Calculated properties

Zn2InGaAl2O8 in C2/m, #12; DFT (PBEsol) (remark: doubtful); orientationally averaged effective hole mass (harmonic average) 2.101 m0
indium aluminum oxide InAlO3 in R3c, #161; DFT (PBEsol); orientationally averaged effective hole mass (harmonic average) 2.686 m0
Cd6SeS5 in P31m; r²SCAN+rVV10+SOC; orientationally averaged effective hole mass (harmonic average) 0.411 m0
AlB3N2AsP in Cm, #8; r2SCAN meta-GGA (remark: doubtful); orientationally averaged effective hole mass (harmonic average) 0.386 m0
Sc2GaAl2N5 in Imm2; AM05 (remark: doubtful); orientationally averaged effective hole mass (harmonic average) 0.990 m0
WMo2S3Se3 in Cm, #8, 2D form, 1 layer; DFT (PBE); orientationally averaged effective hole mass (harmonic average) 0.542 m0
BN in P-6m2, #187, 2D form, 5 layers; r²SCAN+rVV10; orientationally averaged effective hole mass (harmonic average) 2.592 m0
In4AlGaN6 in Cm; optB86b-vdW (remark: doubtful: the gap is so narrow that the bands may be inverted); orientationally averaged effective hole mass (harmonic average) 0.144 m0
Ge3Si3N8 in R-3m, #166; revPBE; orientationally averaged effective hole mass (harmonic average) 0.840 m0
V4Co4SnSi3 in P-43m; DFT (PBE); orientationally averaged effective hole mass (harmonic average) 1.728 m0; VRH shear modulus G 90.79 GPa; VRH Young's modulus 233.0 GPa; highest Gamma-point phonon wavenumber of the calculated cell 370.0 1/cm; mixing energy relative to VCoSi and VCoSn in the F-43m structure 38.40 meV atom⁻¹; Poisson's ratio ν_H in the Hill approximation 0.283
H2NiO2 in P-3m1, #164, 2D form, 3 layers; DFT-LDA; orientationally averaged effective hole mass (harmonic average) 1.127 m0; largest single-site spin moment (m_max) 1.578 μB
Ge2PBr in Pmn21, #31; r2SCAN meta-GGA; orientationally averaged effective hole mass (harmonic average) 0.414 m0
Sr2PbBaHF7 in Pm, #6; DFT (PBE) (remark: doubtful); orientationally averaged effective hole mass (harmonic average) 8.048 m0
PbSnSTe in R3m, #160; DFT (PBE) (remark: doubtful: the gap is so narrow that the bands may be inverted); orientationally averaged effective hole mass (harmonic average) 0.105 m0
ZrGeSi4N8 in Pm, #6; revPBE; orientationally averaged effective hole mass (harmonic average) 1.291 m0
gallium selenide GaSe in P-6m2, #187; PBE+D3(BJ); orientationally averaged effective hole mass (harmonic average) 0.209 m0; vs measured: hole mass 1.1 m_e (epsilon (AB stacking), in the basal plane, 85 K, ARPES)
aluminum indium gallium oxide AlInGa2O6 in R3, #146; DFT (PBEsol) (remark: doubtful); orientationally averaged effective hole mass (harmonic average) 1.575 m0
cadmium magnesium zinc selenide CdMgZn2Se4 in P-42m, #111; PBEsol+D3(BJ); orientationally averaged effective hole mass (harmonic average) 0.256 m0
Sb2SeSI2 in Pmn21; RPBE; orientationally averaged effective hole mass (harmonic average) 0.770 m0
HfSn2GeO8 in Pmmm, #47; DFT (PBE); orientationally averaged effective hole mass (harmonic average) 1.815 m0
GeP in C2/m, #12; PBE+D3; orientationally averaged effective hole mass (harmonic average) 0.167 m0
CsTlPb2Br6 in Pmn21; DFT (PBE) (remark: doubtful); orientationally averaged effective hole mass (harmonic average) 2.562 m0
Al5InPAs5 in Pm, #6; r2SCAN meta-GGA; orientationally averaged effective hole mass (harmonic average) 0.282 m0; mixing energy relative to In6PAs5 and Al6PAs5 in the Pm structure 13.21 meV atom⁻¹
Cd4TeSe2S in P-42m, #111; PBEsol+D3(BJ); orientationally averaged effective hole mass (harmonic average) 0.161 m0; VRH shear modulus G 14.45 GPa; VRH Young's modulus 39.92 GPa; highest Gamma-point phonon wavenumber of the calculated cell 265.2 1/cm; mixing energy relative to Cd4Se3S and Cd4Te3S in the P-43m structure 7.335 meV atom⁻¹; Poisson's ratio ν_H in the Hill approximation 0.382